According to LDA, tetragonal AuI in #138 has an electron effective mass of 0.50 electron masses.

According to r2SCAN, rhombohedral ordered In0.5Ga0.5Se in #160 has a calculated smallest direct gap of 0.708 eV.

As measured, OsO2 (P42/mnm) has a volume of 10.75 Å³/atom (diffraction). At the PBEsol level, tetragonal OsO2 in #136 shows a volume of 10.6 Å³ per atom.

According to PBEsol, a neutral H interstitial in GeSi3C3Sn in P3m1 (32-atom cell) has a density of states within about 0.4 eV of the Fermi level of 0.095 states/eV per atom.

At the MACE-MPA-0 (machine-learned potential) level, Ti5Pd3Si8 in Pm shows a shear modulus (Hill average) of 43.69 GPa and a Young's modulus (Hill average) of 117.6 GPa.

In the lab, Si (Ia-3) shows a volume of 18.26 Å³/atom (diffraction). According to GFN1-xTB (tight binding), Si-III has a volume of 20.2 Å³ per atom.

At the r2SCAN+rVV10 level, neutral antimony on the tellurium site (site 2 of 4) in monoclinic BiSb3Se2Te4 in #8 (30-atom cell, from the pure elements) (remark: doubtful: it includes the strain energy of another functional's geometry) shows a formation energy of 0.95 eV.

When ZnTe (F-43m) is measured, the static permittivity is 10.1 (zincblende, single crystal, clamped). According to PBEsol, cubic ZnTe (remark: doubtful) has a static dielectric constant of 11.6.

At the r2SCAN level, tetragonal ordered Si2.5Ge1.5C(100) surface in #119 (5.4 Å film) shows a work function of 5.11 eV.

According to PBE, orthorhombic Sn4Cu in #68 has a formation energy of 0.03 eV per atom.

At the PBEsol level, monoclinic Cu2GeS3(010) surface in #9 (11.1 Å film) shows an electron affinity of 4.62 eV.

According to PBEsol, orthorhombic Fe2MoB4(001) surface in #71 (18.8 Å film) has a work function of 4.67 eV.

In the lab, TaGe2 (P6222) shows a volume of 15.79 Å³/atom (diffraction). At the CHGNet 0.3.0 (machine-learned potential) level, TaGe2 in P6222 shows a volume of 16.4 Å³ per atom.

According to PBEsol, wurtzite BN(10-10) surface (11.0 Å film) has an ionization energy of 6.47 eV.

According to LDA, tetragonal ordered Hf0.5Ti0.5O2(100) surface in #113 (9.3 Å film) has an ionization energy of 7.86 eV.

According to LDA, Zr substituting for Nb in ferroelectric LiNbO3 in R3c (1 in 8) (remark: doubtful) has a net spin moment of the cell of 1 μB and a largest spin moment on one atom of 0.097 μB.

At the r2SCAN level, a neutral boron monovacancy in tetragonal W2B in #140 (24-atom cell, W-rich) shows a formation energy of 1.15 eV.

In experiments on HfN (Fm-3m), the work function is 3.7 eV. According to r2SCAN+D3(BJ)-ATM, rock-salt HfN(001) surface in #225 (18.2 Å film) has a work function of 2.13 eV.

As measured, LaNiBN (P4/nmm) has a volume of 13.29 Å³/atom (diffraction). At the PBE level, LaNiBN in P4/nmm shows a volume of 13.1 Å³ per atom.

According to PBEsol, rhombohedral ordered Cd0.5Zn0.5O in #160 has a volume of 13.8 Å³ per atom.

At the PBEsol level, selenium at the bromine position (site 3 of 3) in monoclinic SnK2Br6 in #14 (8.33% Se) (remark: doubtful: the cells may differ in a second way, such as a distortion that only some of them made, so their differences needn't come from the stated change) shows a lattice constant a of 7.008 Å, a lattice constant b of 7.138 Å, a lattice constant c of 13.40 Å, a mean distance from the doped site to its nearest neighbour of 2.582 Å and a change in volume per atom of -2.282 %.

According to LDA, a neutral germanium monovacancy (site 3 of 5) in monoclinic ordered Sn0.1Si0.4Ge0.5 in #8 (30-atom cell, from the pure elements) has a formation energy of 2.15 eV.

At the vdW-DF level, a neutral tellurium monovacancy (next to 3 Mo) in hexagonal ordered W0.5Mo0.5Te2 in #187 (24-atom cell, from the pure elements) (remark: doubtful: it includes the strain energy of another functional's geometry) shows a formation energy of 2.05 eV.

According to PBE, F substituting for O in a sheet of SnO (5.56% F) has a density of states within about 0.4 eV of the Fermi level of 0.161 states/eV per atom.